Within r2SCAN meta-GGA, Pt$_3$Al (Pm$\bar{3}$m, No. 221) is found to have a lattice constant a of 3.891 Å, a density of 17.26 g/cm³, a mean distance to the nearest neighbour of 2.751 Å and a mean distance from Al to its 12 nearest neighbours of 2.751 Å. Measurements on it find a = 3.876 Å (Cu3Au type). Measurements on Pt3Al (phase not stated) find a density of 17.453 g/cm³ (X-ray). Within DFT (PBEsol), Ni (Fm$\bar{3}$m, No. 225) is found to have a lattice constant a of 3.463 Å, a density of 9.387 g/cm³, a mean distance to the nearest neighbour of 2.449 Å and a mean distance from Ni to its 12 nearest neighbours of 2.449 Å. Measurements on it find a = 3.52 Å (fcc, 298 K) and a density of 8.85 g/cm³ (99.5% pure). L21 Co$_2$FeAl was studied in DFT (PBEsol), where its lattice constant a equals 5.624 Å, its density equals 7.494 g/cm³, its mean distance to the nearest neighbour equals 2.435 Å and its mean distance from Al to its 8 nearest neighbours equals 2.435 Å. When Co2FeAl (Fm-3m) is measured, a = 5.74 Å. RbGaAsH (P6$_3$mc, No. 186) was studied in HSE06 hybrid DFT, where its lattice constant a equals 4.096 Å, its lattice constant c equals 12.80 Å, its density equals 4.128 g/cm³, its mean distance to the nearest neighbour equals 2.128 Å and its mean distance from Ga to its nearest neighbour equals 1.640 Å. TiNi$_4$ (R$\bar{3}$m, No. 166) was studied in r2SCAN meta-GGA, where its lattice constant a equals 2.545 Å, its lattice constant c equals 30.85 Å, its density equals 8.138 g/cm³, its mean distance to the nearest neighbour equals 2.478 Å and its mean distance from Ni to its 12 nearest neighbours equals 2.525 Å. ceria (CeO2) (Fm-3m) was studied in HSE06 hybrid DFT, where its lattice constant a equals 5.394 Å, its density equals 7.282 g/cm³, its mean distance to the nearest neighbour equals 2.336 Å and its mean distance from Ce to its 8 nearest neighbours equals 2.336 Å. When it is measured, a = 5.412 Å (fluorite, calcined powder before redox cycling, XRD) and the density is 7.3 g/cm³ (approximate). Within r2SCAN meta-GGA, LiCo2Si (Fm-3m) is found to have a lattice constant a of 5.409 Å, a density of 6.418 g/cm³, a mean distance to the nearest neighbour of 2.342 Å and a mean distance from Co to its 8 nearest neighbours of 2.342 Å. Within HSE06 hybrid DFT, VCoNiSi$_3$ (R3m, No. 160) is found to have a lattice constant a of 3.774 Å, a lattice constant c of 18.69 Å, a density of 5.463 g/cm³, a mean distance to the nearest neighbour of 2.299 Å and a mean distance from Co to its 8 nearest neighbours of 2.303 Å. tetragonal SiS2 (I-42d) was studied in r2SCAN meta-GGA, where its lattice constant a equals 5.545 Å, its lattice constant c equals 8.695 Å, its density equals 2.291 g/cm³, its mean distance to the nearest neighbour equals 2.136 Å and its mean distance from Si to its 4 nearest neighbours equals 2.136 Å. Experiment gives it a = 5.42, c = 8.718 Å (X-ray diffraction). Experiment gives SiS2 (orthorhombic, Ibam) a density of 2.02 g/cm³. Within r2SCAN meta-GGA, NaTiS$_2$ (P$\bar{3}$m1, No. 164) is found to have a lattice constant a of 3.511 Å, a lattice constant c of 6.782 Å, a density of 3.095 g/cm³, a mean distance to the nearest neighbour of 2.567 Å and a mean distance from Na to its 6 nearest neighbours of 2.818 Å. Within r2SCAN meta-GGA, MoPd$_2$ (I4/mmm, No. 139) is found to have a lattice constant a of 2.742 Å, a lattice constant c of 11.92 Å, a density of 11.45 g/cm³, a mean distance to the nearest neighbour of 2.741 Å and a mean distance from Pd to its 12 nearest neighbours of 2.776 Å. Within r2SCAN meta-GGA, Pt$_2$AgGa (P4/mmm, No. 123) is found to have a lattice constant a of 2.895 Å, a lattice constant c of 7.358 Å, a density of 15.28 g/cm³, a mean distance to the nearest neighbour of 2.678 Å and a mean distance from Ga to its 12 nearest neighbours of 2.702 Å. Sr$_2$AgPdAu$_8$ (P$\bar{6}$m2, No. 187) (1 + 1 superlattice) was studied in r2SCAN meta-GGA (remark: doubtful: differences from other cells or methods may come from unequal k-meshes, smearings or other settings), where its lattice constant a equals 5.625 Å, its lattice constant c equals 9.194 Å, its mean distance from Pd to its 6 nearest neighbours equals 2.797 Å and its mean distance from Ag to its 6 nearest neighbours equals 2.822 Å. Mg$_2$CoRhGa$_3$ (Cm, No. 8) (1 + 1 superlattice) was studied in r2SCAN meta-GGA (remark: doubtful), where its lattice constant a equals 9.443 Å and its lattice constant c equals 6.811 Å. Within DFT (PBEsol), LiSeAsS (Pm, No. 6) is found to have a lattice constant a of 3.819 Å, a lattice constant b of 3.729 Å, a lattice constant c of 5.547 Å, a density of 4.060 g/cm³, a mean distance to the nearest neighbour of 2.398 Å and a β of the conventional cell of 93.13 °. Within r2SCAN meta-GGA, Zr$_6$GeBi$_2$ (P$\bar{6}$, No. 174) is found to have a lattice constant a of 7.712 Å, a lattice constant c of 3.994 Å, a density of 8.377 g/cm³, a mean distance to the nearest neighbour of 2.864 Å and a mean distance from Zr to its 8 nearest neighbours of 3.090 Å. Within DFT (PBEsol), InSnBi (P3m1) is found to have a lattice constant a of 3.412 Å, a lattice constant c of 8.270 Å, a density of 8.812 g/cm³, a mean distance to the nearest neighbour of 3.342 Å and a mean distance from In to its 12 nearest neighbours of 3.387 Å. Within DFT (PBEsol), CoPt$_2$NiAl$_4$ (Pmmm, No. 47) is found to have a lattice constant a of 2.951 Å, a lattice constant b of 5.841 Å, a lattice constant c of 6.004 Å, a density of 9.878 g/cm³, a mean distance to the nearest neighbour of 2.528 Å and a mean distance from Pt to its 14 nearest neighbours of 2.771 Å. Sr$_2$Ca$_4$SeTe$_5$ (C2/m, No. 12) was studied in HSE06 hybrid DFT, where its lattice constant a equals 7.861 Å, its lattice constant b equals 13.62 Å, its lattice constant c equals 7.856 Å, its density equals 4.407 g/cm³, its mean distance to the nearest neighbour equals 3.142 Å and its β of the conventional cell equals 109.5 °. Pd$_2$In$_3$ (P$\bar{3}$m1, No. 164) was studied in r2SCAN meta-GGA, where its lattice constant a equals 4.557 Å, its lattice constant c equals 5.572 Å, its density equals 9.235 g/cm³, its mean distance to the nearest neighbour equals 2.757 Å and its mean distance from Pd to its 11 nearest neighbours equals 2.892 Å. Measurements on it find a = 4.52, c = 5.49 Å (D5_13). CaNi$_2$GeSi (P4/nmm, No. 129) was studied in r2SCAN meta-GGA, where its lattice constant a equals 4.023 Å, its lattice constant c equals 9.586 Å, its density equals 5.526 g/cm³, its mean distance to the nearest neighbour equals 2.484 Å and its mean distance from Ni to its 4 nearest neighbours equals 2.351 Å. zincblende BP (F$\bar{4}$3m, No. 216) was studied in HSE06 hybrid DFT, where its lattice constant a equals 4.519 Å, its density equals 3.008 g/cm³, its mean distance to the nearest neighbour equals 1.957 Å and its mean distance from P to its 4 nearest neighbours equals 1.957 Å. Experimentally, BP (F-43m) has a = 4.538 Å (zincblende, 298 K) and a density of 2.97 g/cm³ (cubic). Within DFT (PBEsol), TaMn2B (Cmcm) is found to have a lattice constant a of 2.947 Å, a lattice constant b of 8.780 Å, a lattice constant c of 6.634 Å, a density of 11.67 g/cm³, a mean distance to the nearest neighbour of 2.169 Å and a mean distance from Ta to its 15 nearest neighbours of 2.677 Å. Within r2SCAN meta-GGA, WC-type MoC is found to have a lattice constant a of 2.914 Å, a lattice constant c of 2.821 Å, a density of 8.639 g/cm³, a mean distance to the nearest neighbour of 2.196 Å and a mean distance from Mo to its 6 nearest neighbours of 2.196 Å. As measured, it has a = 2.9, c = 2.82 Å (γ, WC type, phase in sintered diamond-Mo composite, X-ray diffraction) and a density of 8.7 g/cm³ (γ, hexagonal). LaV$_2$Si$_2$C (P4/mmm, No. 123) was studied in r2SCAN meta-GGA, where its lattice constant a equals 4.075 Å, its lattice constant c equals 5.583 Å, its density equals 5.534 g/cm³, its mean distance to the nearest neighbour equals 2.327 Å and its mean distance from V to its 2 nearest neighbours equals 2.038 Å. Hf$_4$Mo (C2/m, No. 12) was studied in r2SCAN meta-GGA, where its lattice constant a equals 14.09 Å, its lattice constant b equals 4.828 Å, its lattice constant c equals 3.125 Å, its density equals 12.96 g/cm³, its mean distance to the nearest neighbour equals 2.765 Å and its β of the conventional cell equals 102.4 °. rocksalt MgSe was studied in r2SCAN meta-GGA, where its lattice constant a equals 5.472 Å, its density equals 4.186 g/cm³, its mean distance to the nearest neighbour equals 2.736 Å and its mean distance from Mg to its 6 nearest neighbours equals 2.736 Å. Experimentally, it has a = 5.463 Å (rock-salt) and a density of 4.2 g/cm³ (rock salt). Within HSE06 hybrid DFT, BaGaBi (P3m1, No. 156) is found to have a lattice constant a of 4.701 Å, a lattice constant c of 5.327 Å, a density of 6.777 g/cm³, a mean distance to the nearest neighbour of 3.055 Å and a mean distance from Bi to its 3 nearest neighbours of 2.930 Å. Within HSE06 hybrid DFT, MoO3 (P63) is found to have a lattice constant a of 4.947 Å, a lattice constant c of 4.637 Å, a density of 4.865 g/cm³, a mean distance to the nearest neighbour of 1.743 Å and a mean distance from Mo to its 3 nearest neighbours of 1.743 Å. In experiments on MoO3 (molybdite, orthorhombic, Pnma), the density is 4.692 g/cm³ (294 K). TiIr$_2$ (C2/m, No. 12) was studied in r2SCAN meta-GGA, where its lattice constant a equals 8.588 Å, its lattice constant b equals 3.896 Å, its lattice constant c equals 5.409 Å, its density equals 16.46 g/cm³, its mean distance to the nearest neighbour equals 2.676 Å and its β of the conventional cell equals 105.5 °. Within DFT (PBEsol), GdCu$_2$ (Imma, No. 74) is found to have a lattice constant a of 4.279 Å, a lattice constant b of 6.755 Å, a lattice constant c of 7.210 Å, a density of 9.062 g/cm³, a mean distance to the nearest neighbour of 2.621 Å and a mean distance from Gd to its 16 nearest neighbours of 3.140 Å. When it is measured, a = 4.32, b = 6.858, c = 7.33 Å (orthorhombic, distorted AlB2-type, diffraction, on the paper's own axes). HfPdNiAl (F$\bar{4}$3m, No. 216) was studied in r2SCAN meta-GGA, where its lattice constant a equals 6.222 Å, its density equals 10.22 g/cm³, its mean distance to the nearest neighbour equals 2.694 Å and its mean distance from Hf to its 8 nearest neighbours equals 2.694 Å.